Calculated properties

* cubic Laves phase HfV2: optB88-vdW V spin magnetic moment m_s 0.00 Bohr magnetons
* P2Se5 in P21/c, on the r2SCAN+rVV10 structure: G0W0 from HSE06 calculated VBM–CBM gap 2.6 eV
* RbSc(SeO3)2 in P63mc: vdW-DF2 volume per atom 18 Å³ per atom [measured: volume = 16.57 Å³/atom (298 K, diffraction)]
* mullite-type BiMn2O5: PBE0 compression modulus 141 GPa [measured: bulk modulus = 138 GPa (synchrotron powder XRD in diamond anvil cell)]